Calculated properties

formula; symmetry; case; method; remark; calculated energy band gap [eV]; lab value
MgNiO2; C2/m; -0.75% biaxial strain in the (001) plane; HSE06; -; 3.76; -
Al7As4GaSb4; #8; (100) biaxial strain, ε = +3%; PBEsol; -; 0.25; -
yttrium cadmium indium oxide (YCd2InO5); #194; -; PBE0; -; 3.12; -
magnesium zinc aluminum oxide (MgZnAl4O8); #216; -; PW91; -; 4.32; -
O8PTaY2; #8; -; PBE; -; 2.78; -
cobalt niobium sulfide (CoNb3S6); #182; -; WC; -; 0.00; band gap = 0 eV (metallic, no gap)
Si2GeSn; P-4m2; +1.5% biaxial strain in the (001) plane, other dimensions held; PBE; doubtful: the gap is so narrow that the bands may be crossed or inverted; 0.05; -
GeSi13; #146; -; HSE03; -; 0.99; -
AsB3Ga3N5; #8; +0.8% uniaxial deformation along [100]; HSE06@PBE; -; 1.47; -
cadmium zinc oxide (CdZnO2); #156; (0001) biaxial strain, ε = -2%; r²SCAN; -; 0.35; -
FeAl; Pm-3m; at 5 GPa; PBE+D2; -; 0.00; FeAl (Pm-3m) at ambient pressure: band gap = 0 eV (metallic, no gap)
aluminum indium nitride (Al2InN3); #164; (0001) biaxial strain, ε = +2%; GW (G₀W₀@PBE); -; 2.92; -
In3CuSn2; Immm; on the lattice of Ag3CuSn2; PBE; -; 0.00; -
ruthenium cobalt silicide (RuCo3Si8); #12; pressure: 3 GPa; PBE; -; 0.00; -
indium gallium nitride (InGa3N4); #156; under uniaxial strain of -2.4% in the [0001] direction, other dimensions fixed; HSE06@PBE; -; 1.63; InGa3N4 (alloy, P63mc): band gap = 2.55 eV (film, 105 nm, 295 K, optical transmission)
magnesium zinc oxide (MgZnO2); #122; -; HSE06@PBE; -; 3.66; Mg0.5Zn0.5O (alloy): band gap = 4.5 eV (film, metastable solid solution)
lutetium yttrium aluminum oxide (LuYAl2O6); #225; -; rSCAN; -; 3.53; -
Cd5S2Se2Te; #119; (100) biaxial strain, ε = +1.5%; r²SCANh; -; 1.31; -
β-silicon nitride; -; +1.2% uniaxial deformation along [1-100]; revTPSS; -; 4.46; unstrained Si3N4 (amorphous): band gap = 5.0 eV (stoichiometric)
wurtzite magnesium telluride; -; (0001) biaxial strain, ε = -1%; PBE; -; 2.37; unstrained MgTe (β, wurtzite, P63mc): band gap = 3.49 eV (direct)
Mo2S3Se; -; sheet; PBEsol; -; 1.71; -
sodium niobium oxide (NaNbO2); #194; -; PBEsol; -; 1.42; -
indium tantalum vanadium oxide (In2TaVO8); #38; +1.2% uniaxial deformation along [010]; PBE; -; 3.19; -
PtS2Se2Zr; -; two-dimensional (2D) nanosheet; LDA; -; 0.58; -
lead tin selenide (Pb5SnSe6); #10; (010) biaxial strain, ε = -0.8%; MS2; -; 0.00; -
AsK3Li3P; #160; -; GW (G₀W₀@PBE); -; 1.78; -
AlGaInO6Y; #146; (0001) biaxial strain, ε = +0.5%; HSE06@PBE; -; 4.39; -
Ge3NiPt7Si5; #6; (001) biaxial strain, ε = +2.4%; PBE; -; 0.00; -
ZnCdTe2; P-4m2; -; PBE0@PBE; -; 2.45; -
Cd4Pb2S3Se3; P3m1; -; PBE+D3(BJ); -; 1.10; -
MnSe; R-3m; at 4 GPa; HSE06; -; 2.33; MnSe (NaCl type, Fm-3m) at ambient pressure: band gap = 2.5 eV
BAlSb2; P3m1; -; PBEsol; -; 0.00; -